DFT results

According to PET-OMat-S+D3(BJ) (machine-learned potential), RbYOTe [Pmm2] (-1.5% biaxial strain in the (001) plane) (remark: without LO-TO splitting) has a top zone-centre optical mode of 402 cm^-1.

At the PET-OMat-S (machine-learned potential) level, PdCoTe₂Se₂ [P2/m] (remark: without LO-TO splitting) shows a top zone-centre optical mode of 245 cm^-1.

Measurements on unstrained BN (hexagonal, AA' stacking, P63/mmc) find a highest zone-centre phonon of 1366 cm⁻¹ (Raman spectroscopy). According to r²SCAN+D4, w-BN (+3% uniaxial strain along [11-20]) (remark: without LO-TO splitting) has a top zone-centre optical mode of 1135 cm^-1.

Experiment gives ZnF2 (P42/mnm) a highest zone-centre phonon of 522 cm⁻¹ (rutile, single crystal, B2g, Raman). According to PET-OMAD-S (machine-learned potential), rutile ZnF₂ [P4₂/mnm] (remark: without LO-TO splitting) has a top zone-centre optical mode of 502 cm^-1.

At the PET-OMAD-S+D3(BJ) (machine-learned potential) level, SnBiSbSe₄ [I4̄m2] (remark: without LO-TO splitting) shows a top zone-centre optical mode of 160 cm^-1.

At the DFT (PBE) level, Sr2GaTaO6 [I4/m] (+1% biaxial strain in the (001) plane, other dimensions held) (remark: without LO-TO splitting) shows a top zone-centre optical mode of 788 cm^-1.

According to PET-MAD-S 1.6 (machine-learned potential), AlPb₂VO₆ [Amm2] (remark: without LO-TO splitting) has a top zone-centre optical mode of 783 cm^-1.

According to MACE-MPA-0 (machine-learned potential), Sn₅Ge₇ [Cm] (remark: without LO-TO splitting) has a top zone-centre optical mode of 235 cm^-1.